| Compound | Symmetry | Case | Method | Result | expt. |
|---|---|---|---|---|---|
| orthorhombic tridymite (silicon(IV) oxide) | C222₁ | +1.6% biaxial strain in the (010) plane | DSH | computed minimum direct band gap 10.62 eV | unstrained SiO2 (P42/mnm): optical gap 8.75 eV (single crystal, 290 K, optical absorption threshold) |
| CsK2TlCl4 | P2/m | - | PET-OMat-S (machine-learned potential) | formation energy per atom -1.86 eV atom⁻¹ | - |